DFT results

formula  space group  system  functional  remark  result  measured
FeRu2Rh  I-4m2  -  DFT-PBEsol  not the ground state  lowest optical phonon frequency at Γ (imaginary shown as negative) 145.0 1/cm  -
C22H12N2O2S  P-1  -  SevenNet-l3i5+D3(BJ) (machine-learned potential)  doubtful: it relaxed to a cell whose proportions differ from the given one's by over 8%  atomic volume 9.2 Å3/atom  volume = 10.21 Å³/atom (173 K, diffraction)
B2 cobalt monosilicide  -  -0.8% uniaxial strain along [001]  DFT-PBEsol  -  atomic volume 10.4 Å3/atom  -
Sc3Pd2In4  P-6  -  HISS+SOC  -  atomic volume 20.3 Å3/atom  -
Ti6CdSn  Pmm2  -  DFT-r2SCAN  -  ΔHf -0.16 eV/atom  -
HfV2Te4  C2/m  -  DFT-r2SCAN  not the ground state  net spin moment 0.73 μ_B/atom  -
InAl6P7  R3m  -  DFT-r2SCAN  -  unit cell dimension a 3.910 angstrom; cell parameter along the c axis 67.16 angstrom; calculated density 2.764 g/cm^3; average nearest-neighbor distance 2.376 angstrom  -
MoPd2  I4/mmm  -  DFT-r2SCAN  -  atomic volume 15.0 Å3/atom  -
SnHgZn2S4  I-42m  -  DFT-PBEsol  doubtful  electron effective mass 0.60 m_e  -
YCo3B2  P6/mmm  -  DFT-HSE06  -  atomic volume 10.5 Å3/atom  volume = 11.18 Å³/atom (diffraction)
HfFe5  F-43m  +2% biaxial strain in the (001) plane, other dimensions held  DFT-PBEsol  -  average nearest-neighbor distance 2.510 angstrom; minimum first-shell coordination distance d_min of Hf 2.789 angstrom; longest center-to-vertex distance in the Hf coordination polyhedron 2.935 angstrom  -
PtIr3Al4  Im-3m  -  DFT-HSE06  doubtful: the cell is unstable against strain in DFT  C11 172.3 GPa; C12 276.3 GPa; C44 128.6 GPa  -
Ga7PAs2Sb4  R3m  -  PET-OMAD-S (machine-learned potential)  -  ΔHf -0.18 eV/atom  -
Hf2ZrMoO8  P-42m  -  PBE0  -  net spin moment 0.17 μ_B/atom  -
RhCu4Al5  C2/m  +4.5% biaxial strain in the (010) plane  DFT-PBEsol  -  atomic volume 14.6 Å3/atom  -
GeSbTe3  R3m  +3% biaxial strain in the (0001) plane  rev-vdW-DF2  -  atomic volume 30.3 Å3/atom  -
AlGaSnBi2  P42/mmc  -  DFT-HSE06  -  DOS near EF (about ±0.4 eV) 0.417 states/eV per atom  -
InSc3O6  Cm  -  TPSS  -  atomic volume 12.6 Å3/atom  -
RbClF6  R-3m  -  DFT-HSE06  -  ΔHf -1.09 eV/atom  -
RbK2Cu3Bi2  R-3m  -  DFT-PBEsol  -  atomic volume 28.9 Å3/atom  -
La2Ru3CoGa4  P-4m2  -  DFT-HSE06  -  bulk modulus 103 GPa  -
CuAu-ordered Ga2PAs  P-4m2  +2% biaxial strain in the (001) plane  DFT-PBEsol  -  calculated energy band gap 0.78 eV  unstrained GaP0.5As0.5 (alloy, F-43m): band gap = 2.05 eV
Sr2CuO2Cl2  I4/mmm  +2% uniaxial strain along [110]  PBEsol+DMFT  -  largest persistent d-electron local moment in the paramagnet 0.823 μB; highest instantaneous on-site magnetic moment of the d electrons 0.926 μB  -
Pd2PtAuZn  Cmcm  -  PET-OMat-S (machine-learned potential)  -  atomic volume 15.5 Å3/atom  -